DFT results

According to LAK, AuAl (P63/mmc) has a density of states within about 0.2 eV of the Fermi energy of 0.304 states/eV per atom and a mean Fermi speed of 11.88 10⁵ m/s.

According to HSE06+D3(BJ), Ti3SSe5 (P3m1) has a density of states within about 0.2 eV of the Fermi energy of 0.142 states/eV per atom, a Hill shear modulus of 37.57 GPa, a VRH-averaged elastic modulus E of 89.10 GPa, an elastic modulus C11 of 141.9 GPa, an elastic modulus C12 of 29.15 GPa and an elastic modulus C13 of 13.60 GPa.

According to DFT-PBEsol, CuNi3In4 (Im-3m) has a density of states within about 0.2 eV of the Fermi energy of 0.362 states/eV per atom.

At the r2SCAN+rVV10 level, MgFeO2 (P4/mmm) (remark: doubtful: the run may have ended in a false, metastable or unconverged electronic or spin state) shows a density of states within about 0.2 eV of the Fermi energy of 0.538 states/eV per atom, a mean Fermi speed of 2.277 10⁵ m/s, a near-E_F spin polarization of -100 % and a largest on-site spin moment of 3.661 μB.

According to DFT-r2SCAN, La2PtMgN (P4/mmm) has a density of states within about 0.2 eV of the Fermi energy of 0.472 states/eV per atom.

At the LDA (VWN) level, TiP-type zirconium monoarsenide (at p = 10 GPa) shows a density of states within about 0.2 eV of the Fermi energy of 0.290 states/eV per atom.

At the DFT-HSE06 level, A15 V3Au shows a density of states within about 0.2 eV of the Fermi energy of 0.933 states/eV per atom.

According to HISS, GeSn9 (R3m) ((0001) biaxial strain, ε = -1.5%) has a density of states within about 0.2 eV of the Fermi energy of 0.025 states/eV per atom, an energy relative to the unstrained structure of 5.513 meV per atom and an average in-plane stress (tensile positive) of -1.819 GPa.

At the DFT-PBEsol level, MoNi5 (P-62m) shows a density of states within about 0.2 eV of the Fermi energy of 1.158 states/eV per atom, a Hill shear modulus of 87.34 GPa, a VRH-averaged elastic modulus E of 234.8 GPa, an elastic modulus C11 of 391.0 GPa, an elastic modulus C12 of 202.7 GPa and an elastic modulus C13 of 160.8 GPa.

At the DFT-HSE06 level, TaW2MoP4 (Pmm2) shows a density of states within about 0.2 eV of the Fermi energy of 0.369 states/eV per atom.

At the WC level, HfTiNbCu (P4mm) (on the lattice of HfTiNbAu) shows a density of states within about 0.2 eV of the Fermi energy of 1.250 states/eV per atom and a mean Fermi speed of 3.085 10⁵ m/s.

According to DFT (LDA), L12 Ni3Ge (Pm-3m) has a density of states within about 0.2 eV of the Fermi energy of 0.559 states/eV per atom and a mean Fermi speed of 1.475 10⁵ m/s.

According to DFT-HSE06, PtNi7 (Fm-3m) has a density of states within about 0.2 eV of the Fermi energy of 0.257 states/eV per atom, a near-E_F spin polarization of -39.58 % and a largest on-site spin moment of 1.134 μB.

According to r2SCAN-L, ruthenium monosilicide (Cmcm) has a density of states within about 0.2 eV of the Fermi energy of 0.772 states/eV per atom and a mean Fermi speed of 4.201 10⁵ m/s.

According to AM05, HfTa2Ge2Si4 (C222) has a density of states within about 0.2 eV of the Fermi energy of 0.213 states/eV per atom.

According to rSCAN, gamma′-tetracobalt nitride (+2% [111] uniaxial strain, lateral dimensions fixed) has a density of states within about 0.2 eV of the Fermi energy of 0.905 states/eV per atom, a near-E_F spin polarization of -78.32 % and a largest on-site spin moment of 2.085 μB. In the lab, Co4N (Pm-3m) shows an ordered moment of 1.43 μB (film, for Co, 300 K, XMCD).